First-principles data

crystal	space group	system	functional	remark	result	experiment
SiO2	P6222	-	PBE	-	calculated band gap 5.63 eV	SiO2 (phase not stated): band gap 9.0 eV (indirect)
AgCu7O4	P2/m	P(O) (4-fold site), 1 out of 8	MACE-MPA-0 (machine-learned potential)	-	substitution energy 1.96 eV	-
scandium aluminate (ScAlO3)	R3c	-	revPBE	-	volume 10.3 Å³ per atom	ScAlO3 (Pnma): volume 9.30 Å³/atom (293 K, diffraction)
W4Mo3	I4/mmm	-	PET-OMAD-S (machine-learned potential)	-	lowest optical phonon at the zone centre (negative if imaginary) 77.13 cm⁻¹	-
CuGaSSe	Cc	-	PET-OMAD-S (machine-learned potential)	-	lowest optical phonon at the zone centre (negative if imaginary) 66.36 cm⁻¹	-
TaWMo2P4	Amm2	neutral P vacancy (next to 3 Mo, 2 Ta and 1 W), 24-atom cell, from the pure elements	PBEsol	-	defect formation energy 3.47 eV	-
Sr4Sc2TaNbO12	I4/mmm	-	MACE-MPA-0 (machine-learned potential)	doubtful: the cell and its end members may not have kept one structure	energy of mixing from Sr2ScTaO6 and Sr2ScNbO6 in the P4/mmm structure -0.272 meV/atom	-
tetragonal strontium titanate	-	-	PBE	-	mean electronic relative permittivity 6.231; long-wavelength refractive index (mean over directions) 2.496	SrTiO3 (Pm-3m): electronic permittivity 6.2 (from n squared), refractive index 2.409 (single crystal, at 589 nm)
MgCdSe2	P3m1	-	LDA	-	calculated band gap 0.99 eV	-
anatase-type tin dioxide(110) slab	-	5.7-Å-thick slab	PBE	-	electron affinity 4.90 eV	SnO2 (P42/mnm): electron affinity 4.8 eV
wurtzite zinc sulfide(10-10) slab	P6_3mc	6.7-Å-thick slab	HSE06@PBE	-	calculated band gap 3.46 eV	bulk ZnS (2H, P63mc): band gap 3.91 eV (2 K, gap at Gamma)
AuIn	P4/mmm	(110) surface, 8.0 Å film	PBE+rVV10L	doubtful: it includes the strain energy of another functional's geometry	surface energy 0.59 J/m²	-
BiSb5Te9	Cm	free-standing 2D crystal, 2L	PBE+D3(BJ)	-	mean electron mass 0.09 electron masses	-
rhodium (Rh)	-	slab model of the (110) surface, ≈8 Å thick, Rh → Ni substitution at the outermost Rh sites	PBEsol	-	work function 4.71 eV	-
B5P3As2	Imm2	Se substituting for P (site 2 of 2), 1 in 9	r2SCAN	-	substitution energy 2.54 eV	-
SnPtTe4	P2/m	neutral Te(Pt), 24-atom supercell	rev-vdW-DF2	-	density of states within about 0.4 eV of the Fermi level 0.456 states/eV per atom	-